## SiGe3S8 (space group C2), neutral S vacancy (site 3 of 4), 24-atom cell, from the pure elements
PET-OMat-S (machine-learned potential) results
formation energy: 1.64 eV

## GeSe2 (space group P-3m1)
optB88-vdW results
volume per atom: 23.9 Å3/atom

## graphite (C) (space group P63/mmc), sheet, 2 layers thick
LDA results
remark: doubtful
work function: 4.58 eV
experiment: C (graphene, P63/mmc): work function 4.6 eV (monolayer)

## hcp Zn (space group P63/mmc), substitutional cadmium atom (Cd_Zn), 2.78% Cd doping
PBE results
cell parameter a: 2.639 angstrom
c: 5.110 angstrom
average bond length at the dopant site (12 nearest neighbors): 2.868 angstrom
volumetric strain based on volume per atom: 2.895 %

## NbSe2, niobium-site bismuth (Bi_Nb) in a sheet, 25% Bi doping
GFN1-xTB (tight binding) results
N(E) within ~0.4 eV of E_F: 0.927 states/eV per atom

## AuTlI4 (space group P21/c), sheet, 1 layer
LDA results
conduction band minimum below the vacuum level: 5.32 eV

## (010)-oriented RuWO4 surface (space group Cmmm), slab thickness = 3.4 Å
PBE results
N(E) within ~0.2 eV of E_F: 1.076 states/eV per atom

## Sn2S3Te (space group P3m1), neutral sulfur monovacancy (V_S) (site 1 of 3), 24-atom supercell, referenced to the pure elements
PBE+D3(BJ) results
formation energy: 1.88 eV

## PtSnS2Se2 (space group P3m1), selenium-site phosphorus (P_Se) (site 1 of 4), substituted fraction x = 1/12
PBE0 results
remark: doubtful: the moment doesn't fit the electron count, so bands are partly filled on this k-mesh
net spin magnetisation per cell: 0.500 μ_B
maximum spin magnetic moment on a single atom: 0.121 μ_B

## (100)-oriented FeB-type HfSi surface (space group Pnma), slab thickness = 13.6 Å
PBEsol results
N(E) within ~0.2 eV of E_F: 0.504 states/eV per atom

## ZrHfO4 (space group P-4m2), oxygen-site fluorine (F_O) (next to 2 Hf), 25% F doping
PBE results
calculated widest gap in the density of states around E_F: 3.516 eV
calculated E_LUMO − E_HOMO: 0.000 eV

## (110)-oriented AlScN2 surface (space group P4/mmm), slab thickness = 10.7 Å
PBEsol results
conduction band minimum below the vacuum level: 2.46 eV

## Mg2SnSiN4 (space group Pc), neutral N vacancy (site 1 of 4), 32-atom cell, from the pure elements
PBEsol results
formation energy: 4.80 eV

## ReMoS4 (space group Cm), sheet, 2 layers thick
PBE+D3(BJ) results
work function: 4.43 eV

## SiSn (space group Imm2), (010) surface, 3.7 Å film, hydrogen-capped
PBE results
calculated bandgap energy: 1.65 eV

## (010)-oriented Cr2Nb2CN surface (space group P21/m), slab thickness = 4.6 Å
PBEsol results
remark: doubtful
average nearest-neighbour interatomic distance: 2.000 angstrom
geometric slab thickness excluding atomic radii: 3.215 angstrom
separation of the closest pair of atoms: 1.921 angstrom